DFT results

Task: estimate the r2SCAN+U result for NiV2O6 (C2/m) (at 300 K).
Answer: phonon thermal conductivity along the a axis 5.1 W m-1 K-1, b-direction phonon thermal conductivity k<sub>ph</sub> 6.8 W m-1 K-1 and phonon thermal conductivity parallel to c 4.4 W m-1 K-1

Q: What does r2SCAN+rVV10 give for In<sub>2</sub>Se<sub>2</sub>S (C2/m) (at T = 600 K)?
A: The b-direction phonon thermal conductivity k<sub>ph</sub> is 1.9 W m-1 K-1.

Task: estimate the r²SCAN result for Nd<sub>2</sub>SiO<sub>5</sub> (P2<sub>1</sub>/c) (at T = 300 K).
Answer: lattice thermal conductivity 3.3 W m-1 K-1, isotopically pure κ<sub>ph</sub> 3.4 W m-1 K-1, phonon thermal conductivity for a grain size of 100 nm 2.5 W m-1 K-1, lattice heat diffusivity 1.5 mm²/s, volumetric heat capacity at constant volume 2.21 MJ/(m³ K) and mode-heat-capacity-weighted average anharmonic linewidth as a percentage of frequency 2.4
Measurements on it find a thermal conductivity of 2.26 W/(m K) (polycrystal, 295 K, hot disk).

Q: What does r²SCAN give for MgCrSe<sub>2</sub> (P4/mmm) (at T = 300 K) (remark: metallic, and in good metals electrons carry most of the heat; the lattice part leaves out scattering by electrons, so may be too high)?
A: The lattice thermal conductivity is 7.1 W m-1 K-1, the isotopically pure κ<sub>ph</sub> is 7.4 W m-1 K-1, the phonon thermal conductivity for a grain size of 100 nm is 4.5 W m-1 K-1, the lattice heat diffusivity is 3.6 mm²/s, the volumetric heat capacity at constant volume is 2.00 MJ/(m³ K) and the mode-heat-capacity-weighted average anharmonic linewidth as a percentage of frequency is 2.1.

Task: estimate the r2SCAN+U+rVV10 result for Cs2NaVCl6 (Fm-3m) (at 300 K).
Answer: lattice thermal conductivity 0.90 W m-1 K-1, isotopically pure κ<sub>ph</sub> 0.91 W m-1 K-1, phonon thermal conductivity for a grain size of 100 nm 0.77 W m-1 K-1, lattice heat diffusivity 0.62 mm²/s, volumetric heat capacity at constant volume 1.46 MJ/(m³ K) and mode-heat-capacity-weighted average anharmonic linewidth as a percentage of frequency 5.2

Task: estimate the r²SCAN result for DyBi<sub>2</sub>O<sub>4</sub>Br (P4/mmm) (at T = 300 K).
Answer: lattice thermal conductivity 7.0 W m-1 K-1, isotopically pure κ<sub>ph</sub> 7.1 W m-1 K-1, phonon thermal conductivity for a grain size of 100 nm 4.9 W m-1 K-1, lattice heat diffusivity 3.4 mm²/s, volumetric heat capacity at constant volume 2.04 MJ/(m³ K) and mode-heat-capacity-weighted average anharmonic linewidth as a percentage of frequency 2.7

Q: What does r²SCAN give for CsUO3Cl (P21/m) (at 300 K)?
A: The lattice thermal conductivity is 1.0 W m-1 K-1, the isotopically pure κ<sub>ph</sub> is 1.0 W m-1 K-1, the phonon thermal conductivity for a grain size of 100 nm is 0.93 W m-1 K-1, the lattice heat diffusivity is 0.68 mm²/s, the volumetric heat capacity at constant volume is 1.52 MJ/(m³ K) and the mode-heat-capacity-weighted average anharmonic linewidth as a percentage of frequency is 4.9.

Task: estimate the r²SCAN result for AgAsTeO<sub>6</sub> (P-31c) (at T = 600 K).
Answer: phonon thermal conductivity along the a axis 3.0 W m-1 K-1, b-direction phonon thermal conductivity k<sub>ph</sub> 3.0 W m-1 K-1 and phonon thermal conductivity parallel to c 0.62 W m-1 K-1

Q: What does r2SCAN+U give for Mg<sub>3</sub>ZnV<sub>8</sub>O<sub>16</sub> (C2) (at T = 300 K)?
A: The lattice thermal conductivity is 25 W m-1 K-1, the isotopically pure κ<sub>ph</sub> is 25 W m-1 K-1, the phonon thermal conductivity for a grain size of 100 nm is 9.6 W m-1 K-1, the lattice heat diffusivity is 8.7 mm²/s, the volumetric heat capacity at constant volume is 2.87 MJ/(m³ K) and the mode-heat-capacity-weighted average anharmonic linewidth as a percentage of frequency is 0.81.

Task: estimate the r²SCAN result for PbFCl-type NdOCl (at T = 600 K).
Answer: lattice thermal conductivity 2.9 W m-1 K-1, isotopically pure κ<sub>ph</sub> 2.9 W m-1 K-1, phonon thermal conductivity for a grain size of 100 nm 2.5 W m-1 K-1, lattice heat diffusivity 1.3 mm²/s, volumetric heat capacity at constant volume 2.15 MJ/(m³ K) and mode-heat-capacity-weighted average anharmonic linewidth as a percentage of frequency 4.7

Task: estimate the r2SCAN+rVV10 result for alpha-TiNBr (Pmmn) (at T = 300 K).
Answer: phonon thermal conductivity along the a axis 18 W m-1 K-1, b-direction phonon thermal conductivity k<sub>ph</sub> 12 W m-1 K-1 and phonon thermal conductivity parallel to c 1.3 W m-1 K-1

Task: estimate the r²SCAN result for VSe (P6<sub>3</sub>/mmc) (at T = 300 K).
Answer: lattice thermal conductivity 18 W m-1 K-1, isotopically pure κ<sub>ph</sub> 19 W m-1 K-1, phonon thermal conductivity for a grain size of 100 nm 13 W m-1 K-1, lattice heat diffusivity 8.6 mm²/s, volumetric heat capacity at constant volume 2.11 MJ/(m³ K) and mode-heat-capacity-weighted average anharmonic linewidth as a percentage of frequency 0.63